## orthorhombic K3SbSeS3 (space group Cmc21)
HSE06 results
calculated band gap: 3.00 eV

## tetragonal Na2CdSnS4 (space group I-4)
r2SCAN+rVV10 results
density ρ: 3.26 g/cm^3
formation energy with respect to competing phases: 51 meV per atom
cohesive energy: 3.35 eV per atom

## tetragonal SrPd4Au8 (space group I4/mmm)
RPBE results
remark: +1.41 eV on another face
adsorption energy of atomic oxygen at the GGA-RPBE level: 1.068 eV

## rhombohedral CoAl3O6 (space group R3), O_{i} center
r2SCAN+U results
single-atom oxygen binding energy in the host: -3.60 eV
volume occupied by a single inserted O atom: 7.9 Å³
M_tot(host cell + one O atom) − M_tot(host cell): 0.00 Bohr magnetons
magnitude of ΔV on incorporation of one O atom: 7.93 Å³

## CuAlCl4 (space group P-42c)
r2SCAN results
E_form: -1.40 eV per atom

## triclinic In5SnSb3Te (space group P1), F_{i} center
the study of a defect (r2SCAN+rVV10, against HSE06's band edges) results
defect formation energy at mid-gap under the most favorable growth conditions: 0.79 eV
energy to form the interstitial from its elemental reservoir at a mid-gap Fermi level: -2.98 eV

## orthorhombic Ba2Pd3P3 (space group Immm)
r2SCAN results
net magnetic moment μ: 0.00 μ_B/atom

## trigonal hafnium molybdate (space group P-31c), As_{Mo} center
the study of a defect in DD-RSH-CAM (with r2SCAN+rVV10's lattice and size correction) results
donor ionisation energy EC − ED calculated with DD-RSH-CAM: 4.11 eV
EA − E_VBM of the defect (DD-RSH-CAM): 3.18 eV
deepest defect level from the nearest band edge (DD-RSH-CAM): 3.18 eV

## tetragonal Sr2Co4GaSi3(001) slab (space group P4mm)
r2SCAN results
r2SCAN-calculated energy of nondissociative adsorption of H2: -0.11 eV

## Gd2Te4O11 (space group C2/c)
r2SCAN results
calculated band gap: 3.81 eV

## tetragonal SrCuSF (space group P4/nmm)
DD-r2SCANH with spin-orbit coupling results
calculated band gap: 3.57 eV
expt.: band gap = 3.1 eV

## tetragonal Ba4In2Te2S5(100) slab (space group P4/mbm)
r2SCAN results
ionization energy: 5.10 eV